With DFT (PBEsol), we obtain for ZrTiO4 [I-4m2] a volume of 12.7 Å³ per atom.
Calculations on C3 Ge1 Si4 [P-43m] (+1% [111] uniaxial strain) with PW91 yield a volume of 13.2 Å³ per atom.
Calculations on In1 N6 Sc5 [C2/m] with DFT (PBEsol) yield a volume of 11.4 Å³ per atom.
With PET-OMat-S (machine-learned potential), we obtain for MgSnSTe [P4/mmm] (at 4 GPa) a volume of 24.5 Å³ per atom.
With PET-OMat-S (machine-learned potential), we obtain for Li5SbO [F-43m] a volume of 16.8 Å³ per atom.
With DFT (PBEsol), we obtain for Li3BaGaTe4 [P-43m] a volume of 32.6 Å³ per atom.
With DFT (PBE), we obtain for K2LiFeP2 [Ibam] a volume of 22.2 Å³ per atom.
Calculations on Al5GaN4As2 [P31m] with SevenNet-0 (machine-learned potential) yield a volume of 14.5 Å³ per atom.
With DFT (PBEsol), we obtain for C3 Hf1 Si3 Ta5 [Cm] (-1% isotropic strain within the (001) plane) a volume of 13.8 Å³ per atom.
Calculations on N6 Nb2 Ti3 V1 [Amm2] (+1.5% isotropic strain within the (001) plane) with r2SCAN meta-GGA yield a volume of 10.0 Å³ per atom.
Calculations on C1 N4 Zr5 [I4/m] with DFT (PBE) yield a volume of 12.3 Å³ per atom.
With PBE+D3(BJ), we obtain for Ga1 In5 Se4 Te2 [P3m1] a volume of 30.3 Å³ per atom.
In experiments on Cs2SnCl6 (Fm-3m), the volume is 30.77 Å³/atom (diffraction). Calculations on vacancy-ordered double perovskite Cs2SnCl6 with DFT-LDA yield a volume of 28.0 Å³ per atom.
Calculations on Pd1 Si3 Ti2 [C222] with r2SCAN meta-GGA yield a volume of 14.5 Å³ per atom.
Calculations on Na2 Ni2 O7 Sb2 [C2/m] with PBE+U yield a volume of 17.9 Å³ per atom.
With r2SCAN meta-GGA, we obtain for As2 In3 P1 [P3m1] a volume of 27.6 Å³ per atom.
With PET-OMat-S (machine-learned potential), we obtain for K3 Li1 O2 [Pn-3m] (pressurized to 12 GPa) a volume of 16.0 Å³ per atom.
Calculations on orthorhombic W2C with DFT (PBE) yield a volume of 12.6 Å³ per atom.
With PET-OMat-S (machine-learned potential), we obtain for Ge3 Si5 [Pmm2] (+3% isotropic strain within the (001) plane) a volume of 22.3 Å³ per atom.
Calculations on Al6 Co1 Ni2 [P-3m1] with SevenNet-0 (machine-learned potential) yield a volume of 14.9 Å³ per atom.
With DFT (PBE), we obtain for HfTi3N4 [Cmmm] a volume of 10.2 Å³ per atom.
Calculations on TiCoNiSi6 [P3m1] (-1% uniaxial strain along [1-100]) with SevenNet-0 (machine-learned potential) yield a volume of 14.2 Å³ per atom.
With GFN1-xTB (tight binding), we obtain for C2 Ge2 Si3 Zr1 [R3m] (pressurized to 8 GPa) a volume of 16.0 Å³ per atom.
With DFT (PBEsol), we obtain for Ge3 Si2 Sn1 [P3m1] a volume of 23.6 Å³ per atom.
In experiments on Na2O (Fm-3m), the volume is 14.25 Å³/atom (diffraction). With PET-OMat-S (machine-learned potential), we obtain for Na2O [Pn-3m] a volume of 21.5 Å³ per atom.
When TiH2 (Fm-3m) is measured, the volume is 7.25 Å³/atom (diffraction). Calculations on fluorite-type TiH2 with DFT-LDA yield a volume of 6.8 Å³ per atom.
Calculations on B20 CoSi [P213] with r2SCAN meta-GGA yield a volume of 10.5 Å³ per atom.
Calculations on YAgGe [P-62m] (-2% uniaxial strain along [11-20]) with DFT (PBEsol) yield a volume of 19.7 Å³ per atom.
Calculations on Al1 Ga1 In1 P3 [Imm2] (+2% isotropic strain within the (001) plane) with MACE-MPA-0 (machine-learned potential) yield a volume of 23.0 Å³ per atom.
With DFT-LDA, we obtain for As4 S3 Te3 [C2/m] a volume of 23.8 Å³ per atom.
Experimentally, N1 Y1 (Fm-3m) has a volume of 14.50 Å³/atom (diffraction). Calculations on N1 Y1 [P6_3/mmc] (initialized in the NiAs-type phase) with r2SCAN+rVV10 yield a volume of 14.9 Å³ per atom.
Calculations on Cd3 Pr1 [R-3m] (+1% isotropic strain within the (0001) plane) with PET-OMat-S (machine-learned potential) yield a volume of 25.2 Å³ per atom.